Relaxed structures from a DFT study of N on S's site in Sb2S3 (Pnma)

They can include metastable forms and reference structures, such as a clean host or a free molecule. Learned potentials proposed many of the starting structures, and made any amorphous part.

A periodic cell (NS71Sb48, charge -1), relaxed in r2SCAN+rVV10:
120
Lattice="0 11.4668 -11.2231 0 -11.4668 -11.2231 -11.522 0 -11.2231" pbc="T T T"
Sb -9.588 -1.174 -28.07
S -7.783 1.431 -27.076
S -7.694 -2.302 -26.339
Sb -9.762 2.614 -25.788
S -9.607 -5.225 -25.556
S -9.614 6.265 -25.549
S -9.695 0.531 -24.311
S -5.861 0.472 -24.27
Sb -9.617 -3.193 -24.038
Sb -5.782 -3.198 -24.02
S -7.695 3.463 -23.45
S -7.693 -4.303 -22.77
S -7.693 7.173 -22.767
Sb -7.694 1.173 -22.54
Sb -3.817 1.169 -22.468
Sb -5.73 4.501 -21.767
Sb -9.587 4.569 -21.666
Sb -9.703 -6.908 -21.601
S -9.622 -1.462 -21.407
S -5.781 -1.46 -21.392
S -1.945 -1.461 -21.397
S -9.608 10.007 -21.395
S -9.601 -9.255 -20.781
S -1.951 2.212 -20.779
S -9.62 2.313 -20.691
S -5.78 2.257 -20.736
Sb -7.702 -2.561 -20.141
Sb -3.861 -2.564 -20.125
Sb -7.688 8.904 -20.129
S -3.894 -6.26 -19.966
S -7.665 5.215 -19.958
S -7.731 -6.3 -19.944
S -3.817 5.176 -19.937
S -7.697 -0.531 -18.624
S -3.846 -0.537 -18.609
S -0.014 -0.531 -18.608
S -7.7 10.928 -18.61
Sb -7.701 3.192 -18.453
Sb -7.704 -8.306 -18.393
Sb -3.847 3.157 -18.399
S -9.621 -3.444 -17.842
S -5.779 -3.439 -17.845
S -1.935 -3.437 -17.834
S -9.617 8.03 -17.837
S -5.769 8.025 -17.845
Sb -0.01 2.782 -17.611
S -5.792 -7.186 -17.179
S -1.955 -7.182 -17.169
S -9.609 4.281 -17.169
S -5.76 4.277 -17.182
S -9.587 -7.152 -17.127
S -1.959 4.308 -17.128
Sb -9.618 -1.166 -16.877
Sb -5.783 -1.167 -16.853
Sb -5.762 10.299 -16.855
Sb -1.956 -1.173 -16.846
Sb -7.686 -4.562 -16.074
Sb -3.85 -4.572 -16.096
Sb -0.013 -4.584 -16.065
Sb -7.698 6.892 -16.1
Sb -3.864 6.901 -16.073
S -3.767 1.435 -15.855
S -3.888 -10.035 -15.805
S -7.675 1.431 -15.809
N -0.01 2.112 -15.614
S -7.694 -2.289 -15.105
S -3.856 -2.3 -15.112
S -0.012 -2.322 -15.073
S -3.857 9.171 -15.1
Sb -5.718 2.487 -14.555
Sb -1.786 2.614 -14.573
Sb -5.843 -8.98 -14.548
Sb -1.956 -8.957 -14.517
Sb -9.607 2.507 -14.517
S -5.773 -5.216 -14.332
S -1.944 -5.225 -14.332
S -5.782 6.249 -14.332
S -1.936 6.263 -14.324
S -5.694 0.476 -13.052
S -1.855 0.53 -13.094
S -1.956 -10.982 -13.028
S -9.607 0.481 -13.033
Sb -9.612 -3.184 -12.806
Sb -5.774 -3.196 -12.797
Sb -1.936 -3.192 -12.816
Sb -1.941 8.282 -12.805
S -3.907 -8.078 -12.302
S -0.018 -8.071 -12.274
S -7.651 3.384 -12.316
S -3.86 3.455 -12.241
S -0.014 3.453 -12.245
S -0.015 -4.292 -11.563
S -3.859 -4.303 -11.55
S -3.86 7.171 -11.548
S -0.013 7.19 -11.547
Sb -0.015 -10.31 -11.253
Sb -3.865 1.17 -11.317
Sb -0.023 1.161 -11.322
Sb -7.746 1.169 -11.25
Sb -5.822 4.501 -10.552
Sb -1.965 4.563 -10.454
Sb -1.85 -6.906 -10.37
S -5.769 -1.457 -10.171
S -1.93 -1.462 -10.186
S -5.778 2.253 -9.526
S -1.937 2.309 -9.476
Sb -3.849 -2.556 -8.917
Sb -0.014 -2.573 -8.925
Sb -0.015 8.919 -8.917
S -0.012 -6.428 -8.691
S -0.021 5.231 -8.714
S -3.85 -0.531 -7.399
S -0.018 -0.538 -7.404
Sb -3.855 3.192 -7.227
Sb -0.017 3.198 -7.223
S -1.932 -3.446 -6.615
Sb -1.928 -1.168 -5.645
Sb -0.015 -4.546 -4.863
S -0.023 1.442 -4.582
S -0.014 -2.286 -3.873

A periodic cell (NS71Sb48, charge +1), relaxed in r2SCAN+rVV10:
120
Lattice="0 11.4668 -11.2231 0 -11.4668 -11.2231 -11.522 0 -11.2231" pbc="T T T"
Sb -9.443 -1.148 -27.756
Sb -11.518 -4.486 -27.298
S -7.765 1.421 -27.016
S -7.631 -2.272 -26.236
Sb -9.765 2.495 -25.886
S -9.585 -5.168 -25.49
S -9.626 6.244 -25.538
S -9.644 0.518 -24.225
S -5.801 0.508 -24.226
Sb -9.588 -3.122 -23.975
Sb -5.758 -3.157 -23.925
S -11.519 -8.003 -23.516
S -7.7 3.453 -23.435
S -7.703 7.225 -22.757
S -7.675 -4.256 -22.68
Sb -3.885 1.185 -22.524
Sb -7.733 1.194 -22.443
Sb -9.586 -6.845 -21.711
Sb -9.606 4.544 -21.689
Sb -5.798 4.56 -21.7
S -9.584 -1.436 -21.35
S -5.703 -1.444 -21.33
S -1.824 -1.364 -21.196
S -9.693 10.099 -21.209
S -9.593 -9.134 -20.751
S -9.587 2.296 -20.67
S -5.762 2.29 -20.726
S -1.926 2.335 -20.747
Sb -11.519 8.534 -20.598
S -11.515 -6.043 -20.069
Sb -11.52 -2.57 -20.143
Sb -7.652 -2.572 -20.133
Sb -3.777 -2.523 -20.033
Sb -7.739 8.947 -20.03
S -7.711 -6.247 -19.934
S -3.866 -6.23 -19.933
S -7.652 5.241 -19.934
S -3.805 5.223 -19.931
Sb 0 3.224 -18.665
S -11.521 -0.521 -18.593
S -7.691 -0.504 -18.615
S -3.846 -0.507 -18.507
S -7.677 10.964 -18.506
Sb -7.698 -8.272 -18.424
Sb -11.519 3.203 -18.358
Sb -7.659 3.231 -18.399
Sb -3.819 3.193 -18.427
S -9.593 -3.443 -17.825
S -5.779 -3.418 -17.791
S -5.746 8.055 -17.793
S -1.853 -3.312 -17.727
S -9.667 8.155 -17.726
S -9.667 -7.283 -17.153
S -5.797 -7.159 -17.135
S -1.935 -7.136 -17.138
S -0.004 0.965 -17.105
S -1.853 4.183 -17.148
S -9.586 4.329 -17.139
S -5.72 4.308 -17.136
Sb -9.624 -1.162 -16.865
Sb -5.812 -1.11 -16.907
Sb -5.699 10.356 -16.897
Sb -2.062 -1.154 -16.522
Sb -11.518 -4.574 -16.13
Sb -7.626 -4.571 -16.078
Sb -3.891 6.902 -16.069
Sb -3.789 -4.569 -16.004
Sb -7.728 6.9 -15.999
S -3.879 -9.978 -15.784
S -3.752 1.417 -15.795
S -7.641 1.482 -15.785
N -0.003 1.61 -15.546
S -11.52 -2.317 -15.092
S -7.715 -2.333 -15.007
S -3.887 -2.277 -15.014
S -3.814 9.145 -15.014
S -0.003 -2.269 -14.933
Sb -1.76 2.504 -14.668
Sb -5.807 -8.921 -14.493
Sb -1.933 -8.903 -14.519
Sb -5.714 2.542 -14.497
Sb -9.588 2.561 -14.522
S -5.719 -5.179 -14.292
S -1.937 -5.17 -14.269
S -1.903 6.249 -14.313
S -5.801 6.294 -14.286
S -1.931 -10.954 -13.037
Sb -9.507 -3.142 -12.98
S -9.597 0.512 -13.037
S -5.721 0.503 -13.006
S -1.877 0.52 -13.005
Sb -2.016 8.328 -12.972
Sb -1.939 -3.126 -12.753
Sb -5.763 -3.166 -12.712
S -3.879 -8.037 -12.305
S -7.639 3.425 -12.306
S -3.821 3.45 -12.211
S 0.001 3.453 -12.172
S -0.01 7.223 -11.559
S -3.85 -4.259 -11.458
S 0.001 -4.211 -11.53
S -3.817 7.228 -11.527
Sb -0.002 -10.265 -11.32
Sb -0.006 1.144 -11.267
Sb -7.639 1.18 -11.3
Sb -3.793 1.185 -11.225
Sb -1.92 -6.843 -10.484
Sb -1.915 4.539 -10.465
Sb -5.715 4.555 -10.482
S -5.82 -1.445 -10.106
S -1.936 -1.438 -10.125
S -5.758 2.284 -9.509
S -1.935 2.29 -9.449
Sb -3.866 -2.57 -8.905
S -0.001 5.196 -8.7
S -3.827 -0.502 -7.39
Sb -3.855 3.229 -7.173
S -1.931 -3.44 -6.604
Sb -1.894 -1.16 -5.645
S -0.001 1.473 -4.581

A periodic cell (NS71Sb48, charge +3, atomic moments summing to 1.3 μB), relaxed in r2SCAN+rVV10:
120
Lattice="0 11.4668 -11.2231 0 -11.4668 -11.2231 -11.522 0 -11.2231" pbc="T T T"
Sb -11.52 3.374 -29.839
Sb -9.376 -1.248 -27.86
S -7.711 1.486 -26.981
S -7.666 -2.247 -26.309
S -9.574 -5.186 -25.524
Sb -9.597 2.609 -25.547
S -9.612 6.259 -25.528
S -9.622 0.492 -24.253
S -5.729 0.514 -24.23
Sb -9.61 -3.163 -23.99
Sb -5.767 -3.148 -23.912
S -11.519 -7.986 -23.47
S -11.52 3.396 -23.518
S -7.711 3.405 -23.529
S -11.52 -4.263 -22.764
S -7.686 7.24 -22.759
S -7.681 -4.276 -22.695
Sb -3.849 1.172 -22.514
Sb -7.656 1.173 -22.446
Sb -9.584 -6.878 -21.754
Sb -5.711 4.579 -21.661
Sb -9.568 4.561 -21.647
S -5.727 -1.454 -21.36
S -9.595 -1.433 -21.387
S -1.835 -1.368 -21.203
S -9.681 10.098 -21.21
S -5.794 2.28 -20.753
S -9.609 -9.116 -20.697
S -9.595 2.274 -20.731
S -1.907 2.349 -20.698
Sb -11.517 8.535 -20.62
Sb -7.674 -2.576 -20.157
Sb -11.516 -2.541 -20.139
Sb -3.798 -2.543 -20.056
Sb -7.716 8.927 -20.062
S -7.649 -6.265 -19.949
S -3.829 -6.243 -19.936
S -7.685 5.226 -19.939
S -3.86 5.21 -19.946
S -11.517 -0.51 -18.606
S -7.71 -0.503 -18.644
S -3.88 -0.51 -18.541
S -7.633 10.96 -18.544
Sb -7.701 -8.273 -18.364
Sb -11.517 3.175 -18.365
Sb -7.681 3.199 -18.384
Sb -3.816 3.195 -18.369
S -9.6 -3.443 -17.82
S -5.79 -3.416 -17.805
S -1.878 -3.391 -17.802
S -9.64 8.083 -17.797
S -5.725 8.058 -17.813
S -9.619 -7.173 -17.162
S -1.9 4.294 -17.16
S -5.75 -7.151 -17.144
S -1.911 -7.152 -17.146
S -9.604 4.316 -17.145
S -5.767 4.313 -17.145
Sb -9.621 -1.161 -16.863
Sb -5.856 -1.098 -16.94
Sb -5.645 10.372 -16.937
S -0.004 1.183 -16.737
Sb -2.131 -1.268 -16.622
Sb -11.52 -4.562 -16.125
Sb -7.649 -4.55 -16.078
Sb -3.872 6.922 -16.078
Sb -3.822 -4.589 -16.044
Sb -0.002 -4.528 -16.047
Sb -7.684 6.881 -16.047
S -3.824 -10.005 -15.813
S -7.691 1.456 -15.816
S -3.808 1.484 -15.757
N 0 1.849 -15.305
S -11.517 -2.305 -15.086
S -3.852 -2.252 -15.077
S -7.711 -2.304 -15.026
S 0 -2.286 -14.977
S -3.809 9.169 -15.03
Sb -5.758 -8.925 -14.534
Sb -1.918 -8.91 -14.54
Sb -9.6 2.55 -14.544
Sb -5.761 2.543 -14.538
S -1.943 -5.197 -14.295
S -5.702 -5.144 -14.307
Sb -1.926 2.612 -14.325
S -5.814 6.321 -14.304
S -1.91 6.265 -14.308
S -1.909 -10.935 -13.013
Sb -9.507 -3.119 -12.974
S -9.612 0.527 -13.014
S -5.791 0.513 -13.008
S -1.897 0.493 -13.031
Sb -2.011 8.347 -12.967
Sb -1.908 -3.164 -12.772
Sb -5.753 -3.151 -12.687
S -3.807 3.405 -12.31
S -3.836 -8.017 -12.243
S -7.684 3.452 -12.238
S -0.002 7.225 -11.58
S -3.836 -4.275 -11.473
S -3.833 7.241 -11.535
Sb 0.001 -10.258 -11.261
Sb -0.001 1.134 -11.254
Sb -7.674 1.172 -11.291
Sb -3.869 1.172 -11.229
Sb -1.924 -6.881 -10.532
Sb -5.793 4.579 -10.444
Sb -1.95 4.558 -10.426
S -1.915 -1.434 -10.169
S -5.787 -1.45 -10.138
S -5.727 2.281 -9.53
S -1.923 2.273 -9.508
Sb -3.836 -2.573 -8.939
S 0.001 -6.06 -8.82
S 0.001 5.184 -8.719
S -3.797 -0.499 -7.423
Sb -3.835 3.2 -7.155
S -1.917 -3.441 -6.595
Sb -1.885 -1.157 -5.641
S 0.001 1.456 -4.586

A periodic cell (NS71Sb48, charge +2, atomic moments summing to 0.7 μB), relaxed in r2SCAN+rVV10:
120
Lattice="0 11.4668 -11.2231 0 -11.4668 -11.2231 -11.522 0 -11.2231" pbc="T T T"
Sb -11.521 3.336 -29.848
Sb -9.406 -1.222 -27.844
S -7.749 1.446 -27.044
S -7.66 -2.259 -26.316
Sb -9.701 2.557 -25.796
S -9.574 -5.196 -25.532
S -9.618 6.273 -25.545
S -9.637 0.525 -24.283
S -5.77 0.521 -24.245
Sb -9.602 -3.156 -24.016
Sb -5.779 -3.16 -23.942
S -7.698 3.451 -23.483
S -7.697 7.231 -22.777
S -7.678 -4.278 -22.707
Sb -7.705 1.2 -22.482
Sb -3.87 1.181 -22.525
Sb -9.575 -6.872 -21.756
Sb -9.586 4.553 -21.716
Sb -5.78 4.562 -21.71
S -9.598 -1.42 -21.395
S -5.723 -1.449 -21.362
S -1.836 -1.369 -21.224
S -9.695 10.092 -21.228
S -9.624 -9.122 -20.723
S -9.601 2.296 -20.724
S -5.772 2.284 -20.742
S -1.903 2.344 -20.723
Sb -7.679 -2.562 -20.166
Sb -3.8 -2.541 -20.057
Sb -7.729 8.925 -20.053
S -7.683 -6.255 -19.965
S -3.846 -6.234 -19.959
S -7.678 5.232 -19.956
S -3.841 5.211 -19.965
S -7.707 -0.499 -18.643
S -7.667 10.962 -18.55
S -3.868 -0.511 -18.544
Sb -7.705 -8.271 -18.434
Sb -7.67 3.214 -18.425
Sb -3.821 3.195 -18.435
S -9.606 -3.423 -17.833
S -5.792 -3.41 -17.825
S -1.879 -3.375 -17.789
S -9.652 8.094 -17.792
S -5.735 8.059 -17.834
S -9.646 -7.204 -17.164
S -5.786 -7.157 -17.162
S -1.933 -7.15 -17.158
S -9.592 4.311 -17.158
S -5.741 4.304 -17.16
S -1.882 4.26 -17.163
S 0 1.142 -17.031
Sb -9.628 -1.141 -16.871
Sb -5.859 -1.105 -16.924
Sb -5.672 10.368 -16.945
Sb -2.126 -1.221 -16.618
Sb -3.829 -4.581 -16.06
Sb -7.654 -4.547 -16.088
Sb -0.003 -4.527 -16.071
Sb -7.711 6.882 -16.061
Sb -3.872 6.922 -16.086
S -3.865 -9.999 -15.814
S -3.776 1.443 -15.818
S -7.661 1.466 -15.811
N -0.005 1.744 -15.503
S -7.712 -2.297 -15.051
S -3.869 -2.258 -15.082
S -3.817 9.176 -15.054
S 0 -2.305 -14.964
Sb -5.805 -8.926 -14.55
Sb -9.596 2.554 -14.55
Sb -1.829 2.561 -14.581
Sb -1.936 -8.91 -14.548
Sb -5.726 2.54 -14.547
S -5.72 -5.152 -14.317
S -1.954 -5.192 -14.311
S -5.814 6.309 -14.325
S -1.913 6.274 -14.323
S -1.892 0.529 -13.059
S -1.929 -10.946 -13.037
Sb -9.52 -3.118 -12.966
S -9.604 0.521 -13.036
S -5.759 0.516 -13.021
Sb -2.026 8.355 -12.978
Sb -1.923 -3.151 -12.797
Sb -5.756 -3.155 -12.702
S -3.866 -8.025 -12.279
S -0.001 -7.998 -12.288
S -7.664 3.441 -12.28
S 0 3.439 -12.263
S -3.831 3.451 -12.256
S -0.003 -4.25 -11.564
S -3.841 7.234 -11.558
S -0.005 7.233 -11.6
S -3.845 -4.275 -11.485
Sb -0.006 -10.263 -11.311
Sb -7.662 1.18 -11.305
Sb -3.829 1.196 -11.26
Sb -0.008 1.16 -11.303
Sb -1.946 -6.876 -10.536
Sb -5.745 4.56 -10.49
Sb -1.938 4.553 -10.496
S -1.924 -1.424 -10.179
S -5.81 -1.448 -10.137
S -5.758 2.285 -9.519
S -1.925 2.295 -9.506
Sb -0.005 8.533 -9.401
S -0.004 -6.07 -8.858
Sb -3.846 -2.559 -8.945
Sb -0.001 -2.529 -8.931
S -0.002 5.204 -8.742
S -3.816 -0.49 -7.43
S 0 -0.5 -7.393
Sb -3.854 3.22 -7.199
Sb -0.001 3.216 -7.189
S -1.926 -3.423 -6.609
Sb -1.896 -1.139 -5.652
Sb -0.002 -4.547 -4.908
S -0.005 1.468 -4.594
S -0.007 -2.286 -3.878

A periodic cell (NS71Sb48, charge +5), relaxed in r2SCAN+rVV10:
120
Lattice="0 11.4668 -11.2231 0 -11.4668 -11.2231 -11.522 0 -11.2231" pbc="T T T"
S -11.493 -0.481 -29.996
Sb -9.572 -1.118 -28.347
S -7.582 1.534 -26.986
Sb -11.457 -3.575 -26.699
N -10.975 1.75 -26.719
S -7.705 -2.213 -26.336
Sb -9.393 3.064 -26.143
S -11.022 0.44 -25.907
S -9.769 -5.067 -25.61
S -9.557 6.315 -25.531
S -9.684 0.309 -24.447
S -5.686 0.577 -24.207
Sb -5.815 -3.133 -24.061
Sb -9.615 -3.003 -23.538
S -11.488 3.482 -23.483
S -7.664 3.507 -23.437
S -7.689 -4.312 -22.738
S -11.504 -4.336 -22.564
Sb -3.798 1.154 -22.61
Sb -11.502 -10.245 -22.485
Sb -7.572 1.376 -22.262
Sb -9.669 -6.915 -21.691
Sb -9.574 4.632 -21.738
Sb -5.77 4.645 -21.649
S -1.899 -1.375 -21.492
S -9.611 10.084 -21.495
S -9.549 -1.521 -21.318
S -5.687 -1.391 -21.303
S -5.803 2.294 -20.726
S -9.602 2.361 -20.706
S -9.611 -9.151 -20.646
S -1.9 2.366 -20.498
Sb -11.519 8.849 -20.442
Sb -7.712 8.82 -20.384
Sb -3.773 -2.609 -20.331
S -3.791 -6.278 -19.963
S -7.614 -6.249 -19.875
Sb -11.491 -2.598 -19.911
Sb -7.573 -2.549 -19.933
S -7.693 5.255 -19.947
S -11.492 -6.242 -19.821
S -3.953 5.195 -19.849
S -11.5 -0.458 -18.611
S -7.667 -0.462 -18.585
S -3.7 -0.533 -18.596
Sb -0.176 3.081 -18.627
S -7.752 10.904 -18.65
Sb -7.547 -8.298 -18.364
Sb -7.745 3.258 -18.355
Sb -3.94 3.173 -18.234
S -9.572 -3.386 -17.861
S -5.681 -3.376 -17.798
S -5.776 8.054 -17.849
S -9.812 7.939 -17.659
S -1.657 -3.441 -17.6
S -9.65 4.401 -17.161
S -9.451 -7.183 -17.137
S -5.668 -7.115 -17.113
S -1.906 -7.069 -17.124
Sb -1.847 -1.01 -17.072
S -1.966 4.196 -17.148
S -5.86 4.372 -17.059
Sb -9.545 -1.105 -16.9
Sb -5.824 10.265 -16.755
Sb -5.621 -1.165 -16.705
Sb -3.963 6.914 -16.086
Sb -7.509 -4.518 -16.047
Sb -3.594 -4.466 -16.024
Sb -7.849 6.947 -16.023
S -3.797 -9.955 -15.799
S -7.81 1.497 -15.804
S -3.957 1.592 -15.691
S -3.777 -2.18 -15.056
S -3.882 9.195 -15.094
S -11.52 -2.298 -15.04
S -7.601 -2.245 -15.048
Sb -1.901 -8.8 -14.581
Sb -5.672 -8.843 -14.493
Sb -5.939 2.649 -14.536
Sb -9.668 2.656 -14.547
S -1.66 -5.013 -14.388
S -5.686 -5.175 -14.285
Sb -2.175 2.719 -14.251
S -5.798 6.299 -14.295
S -1.948 6.259 -14.31
S -1.879 -10.862 -13.06
S -9.677 0.605 -13.022
S -5.881 0.556 -13.034
S -1.888 0.554 -13.049
Sb -9.576 -3.078 -12.903
Sb -5.663 -3.112 -12.882
Sb -1.941 8.343 -12.902
S -3.829 3.426 -12.433
Sb -1.828 -2.955 -12.346
S -7.75 3.499 -12.193
S -3.77 -7.961 -12.137
S -0.034 -7.933 -12.128
S -3.74 -4.273 -11.563
S 0.001 7.295 -11.563
S -7.638 -4.168 -11.543
S -3.869 7.283 -11.521
Sb -7.749 1.209 -11.272
Sb -3.998 1.178 -11.317
Sb -0.116 1.312 -11.128
Sb -1.84 4.644 -10.477
Sb -5.827 4.642 -10.361
Sb -2.002 -6.851 -10.341
S -1.908 -1.476 -10.114
S -5.783 -1.41 -10.102
S -5.699 2.286 -9.594
S -1.931 2.282 -9.597
S -0.024 5.252 -8.762
Sb -3.895 -2.551 -8.734
S -3.817 -0.476 -7.366
Sb -3.777 3.23 -7.095
Sb -0.01 3.257 -7.136
S -1.913 -3.396 -6.624
Sb -1.94 -1.122 -5.653
Sb -0.009 -4.553 -4.787
S -0.024 1.532 -4.612

A periodic cell (NS71Sb48, charge +4, atomic moments summing to 0.7 μB), relaxed in r2SCAN+rVV10:
120
Lattice="0 11.4668 -11.2231 0 -11.4668 -11.2231 -11.522 0 -11.2231" pbc="T T T"
Sb -9.412 -1.259 -27.881
Sb -11.513 -4.541 -27.25
S -7.619 1.51 -26.975
S -7.695 -2.218 -26.326
S -11.517 -2.294 -26.206
Sb -9.545 2.623 -25.579
S -9.565 -5.193 -25.522
S -9.604 6.263 -25.532
S -9.64 0.48 -24.342
S -5.659 0.538 -24.228
Sb -9.605 -3.175 -23.982
Sb -5.77 -3.134 -23.918
S -7.725 3.399 -23.608
S -11.517 -7.953 -23.376
S -7.667 7.255 -22.767
S -11.512 -4.279 -22.739
S -7.677 -4.274 -22.686
Sb -11.52 -10.263 -22.495
Sb -7.694 1.189 -22.47
Sb -3.882 1.16 -22.517
Sb -9.572 -6.865 -21.691
Sb -9.587 4.563 -21.687
Sb -5.728 4.601 -21.65
S -9.587 -1.414 -21.394
S -5.724 -1.433 -21.363
S -1.819 -1.368 -21.202
S -9.686 10.099 -21.211
S -9.596 2.263 -20.803
S -5.84 2.274 -20.796
Sb -11.51 8.522 -20.614
S -9.685 -9.044 -20.494
S -1.832 2.423 -20.496
Sb -7.673 -2.551 -20.153
Sb -11.509 -2.502 -20.132
Sb -3.792 -2.539 -20.076
Sb -7.712 8.934 -20.077
S -3.797 -6.245 -19.952
S -11.518 -6.005 -19.959
S -11.515 5.159 -19.977
S -7.716 5.22 -19.957
S -7.582 -6.237 -19.918
S -3.933 5.229 -19.923
S -11.509 -0.49 -18.595
S -7.7 -0.49 -18.632
Sb 0 3.428 -18.639
S -3.864 -0.509 -18.541
S -7.635 10.962 -18.54
Sb -7.667 -8.272 -18.366
Sb -11.519 3.164 -18.362
Sb -7.704 3.203 -18.381
Sb -3.849 3.196 -18.365
S -9.589 -3.439 -17.816
S -5.783 -3.409 -17.801
S -1.869 -3.412 -17.819
S -9.638 8.077 -17.807
S -5.723 8.065 -17.81
S -9.584 -7.179 -17.165
S -1.886 -7.138 -17.154
S -9.628 4.329 -17.155
S -1.941 4.305 -17.17
S -5.69 -7.141 -17.125
S -5.823 4.327 -17.126
Sb -9.609 -1.159 -16.858
Sb -5.831 -1.09 -16.938
S -0.048 1.297 -16.924
Sb -5.659 10.379 -16.934
Sb -2.097 -1.297 -16.653
Sb -11.512 -4.557 -16.115
Sb -7.641 -4.536 -16.081
Sb -3.859 6.94 -16.078
Sb -3.827 -4.573 -16.043
Sb -7.664 6.899 -16.05
S -3.768 -9.998 -15.807
S -11.516 1.47 -15.811
S -7.741 1.466 -15.807
S -3.892 1.513 -15.753
N -0.016 1.854 -15.478
S -11.512 -2.304 -15.08
S -3.815 -2.225 -15.092
S -7.703 -2.297 -15.022
S -3.803 9.181 -15.027
Sb -5.699 -8.878 -14.556
Sb -5.812 2.591 -14.557
Sb -1.892 -8.886 -14.539
Sb -9.619 2.582 -14.543
Sb -1.974 2.63 -14.351
S -1.939 -5.202 -14.293
S -5.687 -5.131 -14.304
S -5.813 6.338 -14.307
S -1.908 6.268 -14.31
S -1.885 0.486 -13.115
S -1.875 -10.915 -12.994
Sb -9.504 -3.113 -12.978
S -5.856 0.544 -13.002
S -9.64 0.553 -12.995
Sb -2.006 8.358 -12.975
Sb -1.898 -3.176 -12.762
Sb -5.733 -3.135 -12.688
S -3.796 3.406 -12.372
S 0 3.39 -12.367
S -3.769 -7.998 -12.161
S -7.743 3.472 -12.159
S 0.001 7.231 -11.588
S -3.824 -4.275 -11.461
S -3.839 7.256 -11.541
Sb -0.003 1.117 -11.348
Sb -7.643 1.163 -11.296
Sb -3.833 1.192 -11.24
Sb -1.936 -6.864 -10.471
Sb -1.927 4.558 -10.461
Sb -5.781 4.601 -10.42
S -1.91 -1.416 -10.175
S -5.78 -1.428 -10.139
S -5.681 2.275 -9.563
S -1.917 2.258 -9.576
Sb -3.826 -2.549 -8.935
S -3.797 -0.487 -7.413
Sb -3.808 3.201 -7.157
S -1.913 -3.435 -6.596
Sb -1.889 -1.155 -5.638

A periodic cell (NS35Sb24, charge +1), relaxed in r2SCAN+rVV10 with forces of up to 0.40 eV/Å left:
60
Lattice="0 0 -11.2231 0 -11.4668 0 -11.522 0 0" pbc="T T T"
Sb -3.996 -10.147 -11.171
Sb -9.577 -6.906 -10.429
Sb -5.829 -6.87 -10.439
Sb -2.01 -6.865 -10.412
S -9.596 -1.421 -10.185
S -5.762 -1.412 -10.179
S -1.931 -1.379 -10.202
S -5.709 -9.253 -9.542
S -1.959 -9.148 -9.461
S -9.67 -9.19 -9.437
Sb -7.683 -2.536 -8.914
Sb -3.822 -2.501 -8.922
Sb -0.013 -2.466 -8.924
S -0.042 -6.272 -8.651
S -7.671 -6.376 -8.646
S -3.859 -6.261 -8.644
Sb -11.499 -8.417 -7.453
S -11.514 -0.479 -7.362
S -7.687 -0.539 -7.362
S -3.823 -0.513 -7.358
Sb -3.87 -8.333 -7.151
Sb -7.693 -8.441 -7.015
S -9.591 -3.42 -6.629
S -5.743 -3.434 -6.616
S -1.899 -3.413 -6.612
S -9.675 -7.398 -5.915
S -1.907 -7.313 -5.893
S -5.779 -7.197 -5.88
Sb -9.587 -1.172 -5.614
Sb -5.77 -1.166 -5.61
Sb -1.922 -1.162 -5.608
Sb -11.481 -4.58 -4.88
Sb -7.634 -4.564 -4.884
Sb -3.823 -4.528 -4.891
S -7.731 -10.027 -4.562
S -3.905 -9.991 -4.546
S -11.498 -2.349 -3.854
S -7.674 -2.3 -3.888
S -3.825 -2.276 -3.875
N -0.315 -9.854 -3.783
Sb -2.009 -8.583 -3.526
Sb -5.863 -8.887 -3.369
Sb -9.94 -8.94 -3.223
S -9.572 -5.252 -3.126
S -5.735 -5.195 -3.127
S -1.898 -5.198 -3.123
S -1.091 -10.852 -2.591
S -9.56 -10.957 -1.775
S -5.83 -10.905 -1.755
Sb -9.58 -3.253 -1.587
Sb -5.733 -3.205 -1.572
Sb -1.88 -3.206 -1.575
S -11.488 -7.987 -1.002
S -3.876 -7.936 -0.973
S -7.722 -7.979 -0.927
S -11.495 -4.311 -0.299
S -7.631 -4.325 -0.299
S -3.81 -4.3 -0.304
Sb -0.02 -10.302 -0.182
Sb -7.7 -10.306 -0.064
